SCAN+rVV10 run on NbSn2 in I4/mcm, (101) surface, 8.6 Å film finished: computed band-gap energy = 0.00 eV; vs experimental value: bulk NbSn2 (Fddd): band gap 0 eV (a metal, no gap)
rev-vdW-DF2 run on ZrTiPd in P4/mmm, (101) surface, 12.2 Å film (remark: doubtful: it includes the strain energy of another functional's geometry) finished: specific surface energy = 2.11 J/m2
MACE-MPA-0 (machine-learned potential) run on Lu2Ge2O7 in C2/m, monoclinic finished: V/N = 13.7 Å3/atom; vs experimental value: Lu2Ge2O7 (P41212): volume 12.57 Å³/atom (diffraction)
HSE06 run on CaCo4In6(100) surface in I-42m, tetragonal, slab thickness = 9.9 Å finished: net spin moment = 0.63 μB/atom
r2SCAN+SOC run on La2Au4Zn2AlGa in C222, orthorhombic finished: V/N = 20.8 Å3/atom
HSE06 run on SnSi6 in C2/m, monoclinic, neutral Va_{Sn} center, 42 atoms/cell finished: computed E_gap (HOMO-LUMO) = 0.000 eV
SevenNet-l3i5 (machine-learned potential) run on WNbS4 in P-6m2, hexagonal, Re_{Nb} center, 1 in every 4 substituted (remark: doubtful: it includes the strain energy of another functional's geometry) finished: substitutional energy = 1.56 eV
HISS run on Rb2NaCrF6(110) surface in Fm-3m, cubic, slab thickness = 8.9 Å finished: highest spin magnetic moment among all atomic sites = 2.588 μ_B
MACE-MPA-0 (machine-learned potential) run on CuNiV2O7 in Cc, monoclinic finished: polycrystalline transverse sound velocity = 2.633 km s⁻¹, Debye temperature from elastic constants = 365.0 K
r2SCAN run on GaAl2As3(100) surface in Pmn2_1, orthorhombic, slab thickness = 10.0 Å finished: computed band-gap energy = 1.14 eV
PET-MAD-S 1.6 (machine-learned potential) run on ZrNbN2 in P6_3mc, hexagonal, neutral Zr_{Nb} center, 32-atom supercell, referenced to the pure elements finished: ΔE_f = -1.47 eV
PBEsol run on Y2Sc2GaN5 in R3m, rhombohedral, neutral Va_{Y} center (site 2 of 2), 30 atoms/cell (remark: doubtful) finished: total magnetic moment per cell = 0.971 μ_B
r2SCAN+rVV10 run on Mn2SSe2 in R-3m finished: K_0 = 43 GPa
rev-vdW-DF2 run on Zr4GaC2 in Cmcm, orthorhombic, Ta_{Zr} center (4-fold site), 1 in every 24 substituted (remark: doubtful: it includes the strain energy of another functional's geometry) finished: substitutional energy = 0.93 eV
PBEsol run on TaRh5Ga4 in P4/mmm, tetragonal, neutral Ta_{Ga} center (site 1 of 2), 40 atoms/cell finished: D(E) averaged from about 0.4 eV below to about 0.4 eV above E_F = 0.412 states/eV per atom
optB88-vdW run on V3Al in Pm-3n finished: D(E) averaged from about 0.4 eV below to about 0.4 eV above E_F = 1.500 states/eV per atom, spin polarization around the Fermi energy = -3.92 %, highest spin magnetic moment among all atomic sites = 0.219 μ_B